According to PBEsol, intermetallic W<sub>2</sub>TaMo<sub>3</sub> (space group P4mm) has a calculated E<sub>gap</sub> of 0.00 eV.
At the HSE06 level, magnesium mercury sulfide (MgHgS<sub>2</sub>) (space group Cm) shows a calculated E<sub>gap</sub> of 2.04 eV.
Experiment gives unstrained RuO2 (P42/mnm) a band gap of 0 eV (a metal, no gap). According to HISS, ruthenium oxide (RuO<sub>2</sub>) (space group P4<sub>2</sub>/mnm) ((110) biaxial strain, ε<sub>∥</sub> = +3%, ε<sub>⊥</sub> = 0) has a calculated E<sub>gap</sub> of 0.00 eV.
According to PBEsol, cesium rubidium telluride (CsRbTe) (space group P4/nmm) (-3% (001) biaxial strain) has a calculated E<sub>gap</sub> of 1.91 eV.
As measured, MgGeN2 (Pna21) has a band gap of 4.28 eV (film, optical transmittance). According to DD-r2SCANH, orthorhombic MgGeN<sub>2</sub> has a calculated E<sub>gap</sub> of 4.90 eV.
At the LDA level, lanthanum cadmium silicide (LaCdSi<sub>2</sub>) (space group P-3m1) shows a calculated E<sub>gap</sub> of 0.00 eV.
According to HSE06, cadmium zinc oxide (CdZn<sub>5</sub>O<sub>6</sub>) (space group P3m1) has a calculated E<sub>gap</sub> of 1.72 eV.
Measurements on Ta2MgO6 (P42/mnm) find an optical gap of 4.28 eV (at an unstated temperature, from the absorption edge in transmission, on a single crystal). According to HSE06, trirutile-type Ta<sub>2</sub>MgO<sub>6</sub> ((001) biaxial strain, ε<sub>∥</sub> = +3%, ε<sub>⊥</sub> = 0) has a calculated E<sub>gap</sub> of 4.24 eV.
At the PBEsol level, niobium tungsten vanadium carbide (NbW<sub>4</sub>VC<sub>6</sub>) (space group P-6m2) shows a calculated E<sub>gap</sub> of 0.00 eV.
According to HISS, Cu<sub>3</sub>CrTe<sub>3</sub>Se (space group R3m) has a calculated E<sub>gap</sub> of 0.00 eV.
According to r²SCAN, yttrium cobalt phosphide (YCo<sub>2</sub>P<sub>2</sub>) (space group Fmmm) has a calculated E<sub>gap</sub> of 0.00 eV.
According to HISS, intermetallic La<sub>2</sub>Pd<sub>3</sub> (space group Immm) has a calculated E<sub>gap</sub> of 0.00 eV.
According to PBEsol, tin silicide (SnSi<sub>3</sub>) (space group Imm2) (+1.6% axial strain in the [001] direction) has a calculated E<sub>gap</sub> of 0.00 eV.
At the DD-RSH-CAM level, barium calcium oxide (Ba<sub>2</sub>CaO<sub>3</sub>) (space group C2/c) shows a calculated E<sub>gap</sub> of 5.83 eV.
According to vdW-DF, intermetallic TaVPt<sub>6</sub> (space group Cmmm) (+0.8% (001) biaxial strain) has a calculated E<sub>gap</sub> of 0.00 eV.
According to r2SCAN+rVV10, Nb<sub>2</sub>W<sub>2</sub>S<sub>4</sub>TeSe<sub>3</sub> (space group Pm) has a calculated E<sub>gap</sub> of 0.00 eV.